[LDA (VWN)] SnSc2Te4 in R-3m (remark: doubtful: the gap is so narrow that the bands may be inverted): orientationally averaged effective hole mass (harmonic average) = 0.374 m0
[DFT (PBEsol)] Sr₂AgO₆I in Fm3̄m (remark: without LO-TO splitting): highest-frequency Γ mode without LO–TO splitting = 618 cm-1
[DFT-LDA] WMoS₄, two-dimensional structure, in-plane uniaxial ε = +0.75%, ⊥ shortest lattice translation: electron affinity = 4.5 eV
[DFT (PBEsol)] WMo in R-3m, at 6 GPa: volume per atom = 16 A^3/atom
[DFT (PBEsol)] Cd3ZnSe4 in P21, +1.5% uniaxial strain along [001], other dimensions held: orientationally averaged effective hole mass (harmonic average) = 0.168 m0, E_strain = 1.149 meV atom⁻¹, axial stress under uniaxial loading (tensile positive) = 1.164 GPa
[DFT (PBE)] Ca₃Ni₄As₄ in I4̄3m: maximum local spin moment = 0.000 μB
[vdW-DF-cx] WMoTe₄ in P3̄m1: calculated E_gap = 0.7 eV
[PET-OMat-S (machine-learned potential)] NbIrCoNi in Pmmm: lowest q = 0 optical phonon frequency ν_opt (minus sign if imaginary) = 143.1 cm-1
[DFT (PBE)] HfTiSn₂O₈ in P3m1, +1.5% [0001] uniaxial strain: cell parameter a = 6.193 Å, unit cell dimension c = 10.35 Å, calculated density = 2.858 g cm⁻³, mean nearest-neighbour (NN) spacing = 1.885 Å, minimum distance from Hf to its nearest neighbors = 1.923 Å, maximum first-shell bond length around hafnium = 1.955 Å
[PBE+D3(BJ)] HfSnSSe₃ in P3m1, at 1.5 GPa (remark: without LO-TO splitting): highest-frequency Γ mode without LO–TO splitting = 326 cm-1
[DFT (PBE)] Na3As-type Rb₃As in P6₃/mmc, +2% equibiaxial strain in (0001) (remark: without LO-TO splitting): highest-frequency Γ mode without LO–TO splitting = 98 cm-1
[vdW-DF2] Li₂CdZnF₆ in R3, -1% equibiaxial strain in (112̄0): E_strain = 0.604 meV atom⁻¹, mean biaxial stress (tension positive) = -0.879 GPa
[PET-MAD-S 1.6 (machine-learned potential)] ZrTi3Ge4Si4 in C2: lowest q = 0 optical phonon frequency ν_opt (minus sign if imaginary) = 97.88 cm-1
[DFT (PBEsol)] Ga₈P₇As in R3, -1% equibiaxial strain in (0001): ε⊥ (normal to the (0001) plane) = 0.537 %
[PBE0@PBE] chalcopyrite AgGaSe₂, -1.6% [100] uniaxial strain: calculated E_gap = 1.9 eV; vs measured: unstrained AgGaSe2 (I-42d): band gap = 1.8 eV
[r2SCAN meta-GGA] YP in Fm3̄m: volume per atom = 23 A^3/atom; vs measured: volume = 22.69 Å³/atom (diffraction)
[HSE06@PBE] BaSrHf₂O₆ in P4/mmm: calculated E_gap = 5.5 eV
[DFT (PBE)] Pd₃Au₅ in P4mm: electronic density of states near the Fermi level (within about 0.2 eV) = 0.581 states/eV per atom
[optB86b-vdW] TiTaRuCo in F4̄3m, at 2 GPa (remark: doubtful): volume per atom = 14 A^3/atom
[HSE06 hybrid DFT] CdMnTe2 in Cm, +3% uniaxial strain along [100], other dimensions held: magnetic moment per atom = 0.0 μ_B/atom
[DFT (PBE)] γ-TiAl, at 3 GPa: electronic density of states near the Fermi level (within about 0.2 eV) = 0.900 states/eV per atom, avg. Fermi velocity vF = 3.689 10⁵ m/s, direction-averaged Drude plasma frequency = 4.887 eV, in-plane Drude plasma frequency = 5.056 eV, free-carrier plasma energy in the c direction = 4.530 eV, directionally averaged resistivity–mean free path product = 8.761 10⁻¹⁶ Ω m²
[DFT (PBE)] TiSi₃O₈ in P3̄m1, ordering with P3m1 symmetry, 20% of pairs unlike (remark: doubtful: it includes the strain energy of another functional's geometry): enthalpy of formation = -2.8 eV per atom
[DFT (PBEsol)] GeTe, two-dimensional structure, +0.5% in-plane biaxial strain (remark: without LO-TO splitting): highest-frequency Γ mode without LO–TO splitting = 197 cm-1
[MACE-MPA-0 (machine-learned potential)] Al₆NP₂As₃ in P3m1: lowest q = 0 optical phonon frequency ν_opt (minus sign if imaginary) = 50.13 cm-1
[MACE-MPA-0 (machine-learned potential)] In₂Ga₂AlN₅ in Imm2: enthalpy of formation = -0.5 eV per atom
[rigid-ion Morse (force field)] Mg₂ZnO₃ in C2/m: configurational energy (Immm ordering taken as zero) = -0.240 meV atom⁻¹
[MS2] CuBiCl4 in R-3m: volume per atom = 24 A^3/atom
[DFT (PBEsol)] MgZnO2 in Pmn21, +2% biaxial strain in the (001) plane: calculated smallest valence-to-conduction band gap at the same k-point = 1.802 eV; vs measured: MgZnO2 (alloy, P63mc): band gap = 4.5 eV (film)
[DFT (PBEsol)] HfN in P63/mmc: enthalpy of formation = -1.6 eV per atom; vs measured: HfN (cubic, Fm-3m): formation enthalpy = -373.6 kJ/mol (298 K)
[PBE+D3(BJ)] In2GaAlN4 in P3m1: calculated smallest valence-to-conduction band gap at the same k-point = 0.411 eV
[rSCAN] ZrTi2NbSi8 in Pmm2: volume per atom = 15 A^3/atom
[SevenNet-l3i5 (machine-learned potential)] Ag6GaSb in Pmm2: lowest q = 0 optical phonon frequency ν_opt (minus sign if imaginary) = 45.86 cm-1